First-principles data

Within PBE0@PBE, CdMgTe₂ (P4̄m2, tetragonal) is found to have a theoretical band gap of 3.0 eV.
AlB3N4 (P-43m) was studied in vdW-DF, where its theoretical band gap equals 4.0 eV.
Within GW (G₀W₀@PBE), boron nitride (P6̄m2, hexagonal) (external pressure of 6 GPa) is found to have a theoretical band gap of 5.7 eV. In the lab, BN (P-6m2) at ambient pressure shows an optical gap of 6.04 eV (deep-UV cryogenic micro-photoluminescence of the exciton).
t-zirconium oxide (+1% uniaxial deformation along [110]) was studied in HSE06@PBE, where its theoretical band gap equals 6.0 eV. Experimentally, unstrained ZrO2 (tetragonal, P42/nmc) has a band gap of 5.8 eV.
Na2HgO2 (I4/mmm) was studied in PBE0@PBE, where its theoretical band gap equals 3.9 eV.
ZnMgO₂ (P6̄m2, hexagonal) (-3% (0001) biaxial strain) was studied in HSE06@PBE, where its theoretical band gap equals 3.3 eV. In experiments on Mg0.5Zn0.5O (alloy), the band gap is 4.5 eV (film, metastable solid solution).
Within DFT-LDA, TiNbHfN₃ (I4mm, tetragonal) is found to have a theoretical band gap of 0.0 eV.
Within r²SCAN, CdZnS2 (R3m) is found to have a theoretical band gap of 1.9 eV.
Within GGA-PBE, beta-thallium metal is found to have a theoretical band gap of 0.0 eV. In the lab, Tl (hexagonal) shows a band gap of 0 eV (metallic, no gap).
Zn₂CaAs₂ (P3̄m1, trigonal) was studied in GW (G₀W₀@PBE), where its theoretical band gap equals 1.1 eV.
Within GGA-PBEsol, LiGa2 (Fm-3m) (on the lattice of AuGa2) is found to have a theoretical band gap of 0.0 eV.
Within DFT-LDA, fluorite-type LaH2 (Fm-3m) (at 5 GPa) is found to have a theoretical band gap of 0.0 eV. Measurements on LaH2 (Fm-3m) at ambient pressure find a band gap of 0 eV (metallic, no gap).